Simulation summary

compound  symmetry  method  remark  energy of formation [eV per atom]  observed
germanium carbide  P-6m2, No. 187  rSCAN  doubtful: it includes the strain energy of another functional's geometry  1.66  -
ZrSiGe2  P-4m2, No. 115  PBEsol  -  0.34  -
strontium disilicide  P6/mmm, No. 191  PBEsol  -  -0.38  SrSi2 (I41/amd): formation enthalpy -120.9 kJ/mol (298 K, Knudsen effusion mass spectrometry and weight loss)
cubic strontium zirconium trioxide  Pm-3m, No. 221  LDA  -  -3.66  SrZrO3 (orthorhombic perovskite, Pnma): formation enthalpy -1768 kJ/mol (powder, 298.15 K, emf third-law analysis combined with binary oxide data)
Pt2GeSi  Pmn21  PBEsol  -  -0.61  -
VW2CN2  Cm, No. 8  PBE  doubtful: it includes the strain energy of another functional's geometry  -0.55  -
hexagonal potassium lithium sulphate  -  AM05  doubtful: it includes the strain energy of another functional's geometry  -1.92  -
Cu2ClBr  P3m1, No. 156  PBE  -  -0.36  -
Ge3Si2C3  P3m1, No. 156  r²SCAN  doubtful: it includes the strain energy of another functional's geometry  1.09  -
Zr2InN  P63/mmc  r²SCAN  -  -1.25  -
Al4P3As  Amm2, No. 38  PBEsol  doubtful: it includes the strain energy of another functional's geometry  -0.53  -
Cr4MnO10  C2/m, No. 12  PBE+U  -  -1.85  -
PtNi2GeSi2  Pmm2, No. 25  PBE  -  -0.32  -
PtFe2  P-3m1  r²SCAN  doubtful: it includes the strain energy of another functional's geometry  -0.11  -
ScIn2AlO6  Cm, No. 8  r²SCAN  doubtful: it includes the strain energy of another functional's geometry  -2.59  -
Mg4GdZn8  C2/m, No. 12  PBE+U  -  -0.13  -
Y3Sc2InN6  Cm, No. 8  AM05  doubtful: it includes the strain energy of another functional's geometry  -1.44  -
ZrTi3Si4  Pm, No. 6  PBEsol  -  -0.87  -
Cu3Mn2VO6  Cm, No. 8  PBE+U  -  -1.64  -
Na4Eu2SiAs4  Cc, No. 9  PBE+U  -  -0.68  -
NbSiC2  P63mc, No. 186  SevenNet-l3i5 (machine-learned potential)  -  0.06  -
KLiPbN2  P-4m2, No. 115  PET-MAD-S 1.6 (machine-learned potential)  -  0.18  -
Ho2YMn2Si3  Cmcm, No. 63  PBE  -  -0.64  -
WSSe  P-6m2  PBE+D3(BJ)  -  -0.74  -